Calculated properties

With DFT (PBEsol), we obtain for AuCu3Sn4 (space group C2/m) (+1.6% biaxial strain in the (001) plane, other dimensions held) a density of states within about 0.2 eV of the Fermi level of 0.330 states/eV per atom, an energy relative to the unstrained cell of 6.239 meV/atom and a mean in-plane stress, positive in tension of 3.064 GPa. With DFT (PBEsol), we obtain for A15 OsMo3 (space group No. 223) (remark: without LO-TO splitting) a highest zone-center phonon of 289 cm-1. Calculations on B2 RuSi with DFT (PBE) (remark: without LO-TO splitting) yield a highest zone-center phonon of 222 cm-1. Calculations on SnSiO4 (space group P21) (on the lattice of GeSiO4) with DFT (PBEsol) yield a calculated smallest direct gap of 2.468 eV. With DFT (PBEsol), we obtain for ordered AlP0.75As0.25 (space group No. 160) (-1% axial strain in the [11-20] direction) a calculated smallest direct gap of 2.022 eV. With r2SCAN+D3(BJ), we obtain for AuAgZn2 (space group Fm-3m) an elastic constant C44 of 65.47 GPa and a Poisson's ratio (Hill average) of 0.397. Calculations on HfGe2N4 (space group No. 6) with DFT (PBE) yield a volume of 14.1 Å³/atom. With HSE06 hybrid DFT, we obtain for ordered Sc0.5In0.5N (space group No. 123) (-1.5% [100] uniaxial strain, lateral dimensions fixed) a calculated smallest direct gap of 2.159 eV. With DFT (PBE), we obtain for Ru3MnO8 (space group C2/m) a calculated band gap of 0.00 eV. Calculations on Gd2O3 (space group No. 206) with r2SCAN meta-GGA yield a largest spin moment on one atom of 6.854 μB. With PBE+D3(BJ), we obtain for GeSSe (space group No. 156) (under biaxial strain of -0.8% in the (0001) plane) an energy relative to the unstrained cell of 1.281 meV/atom and a mean in-plane stress, positive in tension of -1.206 GPa. Calculations on AlCuNi (space group No. 156) with DFT (PBEsol) yield a density of 6.875 g/cm³, a mean distance to the nearest neighbour of 2.458 Å, a lattice constant a of 2.643 Å, a lattice constant c of 5.958 Å and a mean distance from the Ni site to its 12 nearest neighbours of 2.557 Å. Calculations on Ni2MnCoFe4 (space group No. 123) with MACE-MPA-0 (machine-learned potential) yield a formation energy of 0.08 eV/atom. Calculations on trigonal Se (space group P3221) (-0.75% uniaxial strain along [11-20]) with r2SCAN+D3(BJ) yield a volume of 26.9 Å³/atom. When unstrained Se (P3221) is measured, the volume is 27.10 Å³/atom (diffraction). Calculations on Ru3NbO8 (space group No. 65) (external pressure of 2 GPa) with DFT (PBE) yield a lattice constant a of 6.660 Å, a lattice constant b of 6.762 Å, a lattice constant c of 5.783 Å, a density of 6.684 g/cm³, a mean distance to the nearest neighbour of 1.961 Å and a shortest distance from Ru to its first shell of neighbours of 1.883 Å. With r2SCAN+rVV10, we obtain for InB5N6 (space group No. 187) a calculated band gap of 0.00 eV. With rSCAN, we obtain for CuAu-ordered GaAs0.5P0.5 (space group No. 115) (under biaxial strain of +3% in the (001) plane) a calculated band gap of 1.06 eV. Experimentally, unstrained GaAs0.5P0.5 (alloy, F-43m) has a band gap of 2.0 eV (300 K). Calculations on SnPtS2Se2 (space group No. 156) with PBE+D3(BJ) yield a density of 6.968 g/cm³, a mean distance to the nearest neighbour of 2.546 Å, a lattice constant a of 3.710 Å, a lattice constant c of 10.71 Å and a mean distance from the Pt site to its 6 nearest neighbours of 2.469 Å. Calculations on Cd3Se3O10 (space group No. 4) (under biaxial strain of -1.5% in the (010) plane) with DFT (PBEsol) yield a longest distance from O to its first shell of neighbours of 1.762 Å and a strain normal to the (010) plane of 1.166 %. Calculations on Cu3Ni2Co (space group No. 47) (-1% axial strain in the [010] direction) with EAM (force field) yield an energy relative to the unstrained cell of 0.374 meV/atom and a uniaxial stress, positive in tension of -1.009 GPa. Calculations on Sn5CdO6 (space group No. 8) with PBE+D3(BJ) yield a hole mass (harmonic mean over directions) of 1.074 m_e. With DFT-LDA, we obtain for MgGeAs2 (space group No. 122) a calculated smallest direct gap of 0.574 eV. Calculations on cubic GeTe (space group No. 225) (under biaxial strain of -3% in the (001) plane) with DFT (PBEsol) yield a density of 6.862 g/cm³, a mean distance to the nearest neighbour of 2.865 Å, a shortest distance from Ge to its first shell of neighbours of 2.865 Å, a longest distance from Ge to its first shell of neighbours of 2.955 Å and a strain normal to the (001) plane of 0.006 %. In the lab, unstrained GeTe (β, cubic, Fm-3m) shows a density of 6.19 g/cm³. With DFT (PBEsol), we obtain for Sn2Si2CGe3 (space group No. 35) (remark: doubtful: it includes the strain energy of another functional's geometry) a formation energy of 0.26 eV/atom. Calculations on gamma-InSe (space group No. 160) with HSE06 hybrid DFT yield a calculated smallest direct gap of 1.007 eV. Measurements on InSe (R3m) find a smallest direct gap of 1.35 eV (rhombohedral). Calculations on AlGa2InO6 (space group No. 8) (external pressure of 6 GPa) with r2SCAN meta-GGA yield an electron effective mass of 0.26 m_e. Calculations on Sn2PbMg2S5 (space group No. 139) (under biaxial strain of +2% in the (001) plane) with DFT (PBE) yield a lattice constant a of 4.139 Å, a lattice constant c of 27.82 Å, a density of 4.555 g/cm³, a mean distance to the nearest neighbour of 2.635 Å, a shortest distance from Mg to its first shell of neighbours of 2.486 Å and a longest distance from Mg to its first shell of neighbours of 2.928 Å. With LAK, we obtain for Gd2SbO2 (space group No. 139) a calculated band gap of 0.00 eV. With DFT (PBE), we obtain for Pt3MgN3F3 (space group No. 6) (under biaxial strain of -2% in the (001) plane) a volume of 13.5 Å³/atom. Calculations on rhombohedral AlLaO3 (under biaxial strain of +1% in the (0001) plane) with r2SCAN meta-GGA (remark: doubtful) yield a hole mass (harmonic mean over directions) of 1.167 m_e. Calculations on PtRb2Ge2 (space group No. 164) with DFT (PBE) (remark: without LO-TO splitting) yield a highest zone-center phonon of 380 cm-1. Calculations on CrZr2Ta3N6 (space group No. 156) with DFT (PBE) (remark: doubtful: it includes the strain energy of another functional's geometry) yield a formation energy of -0.93 eV/atom.